Na3Cl2Br (space group I4/mmm) (+3% biaxial strain in the (110) plane) was studied in DFT (PBEsol), where its static dielectric constant equals 7.8.
α-silicon nitride ([11-20] axis strained uniaxially by -1%) was studied in DFT (PBEsol), where its lattice constant a equals 7.772 Å, its lattice constant c equals 5.647 Å, its density equals 3.175 g/cm³, its mean distance to the nearest neighbour equals 1.729 Å, its shortest distance from N to its first shell of neighbours equals 1.723 Å and its longest distance from N to its first shell of neighbours equals 1.753 Å. When unstrained Si3N4 (P31c) is measured, a = 7.752, c = 5.619 Å. When unstrained Si3N4 (α, P31c) is measured, the density is 3184 kg/m³.
Within DFT (PBEsol), the Ni-Au-Cu-Sn compound Ni3AuCu2Sn2 (space group Pm) ((001)-plane biaxial strain: -1.2%) is found to have a longest distance from Cu to its first shell of neighbours of 2.999 Å and a strain normal to the (001) plane of 2.003 %.
InGaAl2As2Sb2 (space group Pm) ((001)-plane biaxial strain: -1.2%) was studied in SevenNet-l3i5 (machine-learned potential), where its energy relative to the unstrained cell equals 2.247 meV/atom and its mean in-plane stress, positive in tension equals -1.068 GPa.
Within vdW-DF-C09, Ge2S3Te (space group P3m1) is found to have a volume of 21.5 Å³ per atom.
Within GW (G0W0 from PBE), NaCl-type barium selenide ((001)-plane biaxial strain: +0.75%) is found to have a theoretical smallest direct gap of 3.287 eV. Measurements on unstrained BaSe (NaCl structure, Fm-3m) find a smallest direct gap of 3.66 eV (2 K, at X).
Within DFT (r2SCAN), La2LuAlO6 (lanthanum lutetium aluminum oxide) (space group C2/m) (+1.6% [001] uniaxial strain, lateral dimensions fixed) is found to have a hole mass (harmonic mean over directions) of 1.358 m_e, an energy relative to the unstrained cell of 3.140 meV/atom and a uniaxial stress, positive in tension of 5.345 GPa.
strontium hafnate (space group P4/mbm) ((110)-plane biaxial strain: -4.5%) was studied in DFT (PBEsol), where its theoretical smallest direct gap equals 3.433 eV. Experimentally, SrHfO3 (Pnma) has a band gap of 6.1 eV (film, spectroscopic ellipsometry).
the Mo-Re compound MoRe3 (space group P6_3/mmc) was studied in DFT (PBEsol), where its density of states within about 0.2 eV of the Fermi level equals 1.040 states/eV per atom and its energy relative to the Pmm2 structure equals -1.82 meV/atom.
Mg3PAs (space group Pmm2) was studied in r2SCAN+D3(BJ), where its formation energy equals -0.72 eV per atom.
titanium orthosilicate (space group F-43m) was studied in GW (G0W0 from LDA), where its theoretical smallest direct gap equals 7.372 eV.
iron triantimonide skutterudite was studied in DFT (PBE) (remark: without LO-TO splitting), where its highest zone-center phonon equals 258 cm⁻¹.
Within HSE06@PBE, MgZn2O3 (space group Pmm2) is found to have a theoretical band gap of 3.03 eV. In the lab, MgZn2O3 (alloy, P63mc) shows a band gap of 3.99 eV (film, optical transmission).
Li2SbNbO6 (space group P4/m) was studied in SevenNet-l3i5 (machine-learned potential), where its bulk modulus equals 139 GPa.
Within DFT (PBE), ScGaMgO4 (space group R3m) is found to have a volume of 11.7 Å³ per atom.
Within SevenNet-0 (machine-learned potential), Mg2Hg2SeTe3 (space group Pm) is found to have a formation energy of -0.56 eV per atom.
the Ag-Co-Ni-Al compound AgCoNiAl3 (space group P3m1) was studied in DFT (PBE), where its density equals 6.322 g/cm³, its mean distance to the nearest neighbour equals 2.490 Å, its lattice constant a equals 4.182 Å, its lattice constant c equals 5.316 Å and its mean distance from the Ag site to its 8 nearest neighbours equals 2.638 Å.
Within DFT (r2SCAN), Ge2N2O (space group Cmc21) is found to have a hole mass (harmonic mean over directions) of 1.395 m_e.
Within HSEsol, spinel cadmium chromium sulfide (space group Fd-3m) is found to have a largest spin moment on one atom of 2.821 μB. Experiment gives it an ordered moment of 3 μB (normal cubic spinel, single crystal, for Cr, 2 K, SQUID magnetometry).
Within SevenNet-0 (machine-learned potential), scandium aluminate (space group R3c) is found to have a volume of 10.1 Å³ per atom. Measurements on ScAlO3 (Pnma) find a volume of 9.30 Å³/atom (283 K, diffraction).
Sc4InN5 (scandium indium nitride) (space group C2/m) was studied in DFT (LDA), where its hole mass (harmonic mean over directions) equals 0.515 m_e.
GaAl3As4 (gallium aluminum arsenide) (space group Amm2) (ε_biax = +2.4% in the (100) plane, all other strains zero) was studied in DFT (PBEsol), where its mean distance to the nearest neighbour equals 2.488 Å, its shortest distance from As to its first shell of neighbours equals 2.487 Å and its longest distance from As to its first shell of neighbours equals 2.510 Å.
BaFe2Te3 (barium iron telluride) (space group Cmcm) was studied in AM05, where its theoretical band gap equals 0.00 eV.
Within TPSS, a free-standing 2D crystal of arsenic telluride is found to have an electron affinity of 4.04 eV.